Simulation summary

We ran DFT-PBE on GaIn2LuO6 in R3 and found that its mean atomic volume is 12.5 A^3/atom. When Ag4ScKO4 in I-4m2 is calculated with DFT-r2SCAN, the formation energy from the elements is -1.05 eV per atom. When AlGa2P3 in P3m1 is calculated with HSE06@PBE, the computed direct band gap is 2.828 eV. When Pt6InBi in P4/mmm is calculated with DFT-PBE, the mean atomic volume is 17.3 A^3/atom. When Sn4SSeTe6 in Pm is calculated with rev-vdW-DF2, the mean atomic volume is 29.5 A^3/atom. We ran DFT-PBE on Li2TaNbO6 in C2 (+1.5% uniaxial strain along [010]) and found that its mh* (harmonic average over directions) is 1.549 m0, its E_strained − E_unstrained is 1.161 meV atom⁻¹ and its uniaxial tensile stress (negative in compression) is 2.361 GPa. We ran DFT-PBE on GaAlP2 in R3m and found that its mean atomic volume is 20.9 A^3/atom. We ran DFT (LDA) on GaP2N3 in Cmcm and found that its DOS within ~0.4 eV of EF is 0.277 states/eV per atom. We ran DFT-PBE on CsCl-type MnHg in Pm-3m and found that its volumetric mass density is 11.71 g/cm³, its mean nearest-neighbour distance is 2.866 angstrom, its unit-cell parameter a is 3.309 angstrom and its average distance from the Hg site to its 8 nearest neighbors is 2.866 angstrom. In the lab, it shows a = 3.315 Å (diffraction). We ran optB86b-vdW on AuSb2 in Fm-3m (remark: doubtful) and found that its average band velocity magnitude at EF is 11.19 10⁵ m/s. When PbCu3 in P-6m2 is calculated with MACE-MPA-0 (machine-learned potential), the mean atomic volume is 18.3 A^3/atom. We ran DFT-PBE on rock-salt CaO (+2% biaxial strain in the (001) plane) and found that its ε(0) is 19.0. In experiments on unstrained CaO (NaCl type, Fm-3m), the static permittivity is 11.8.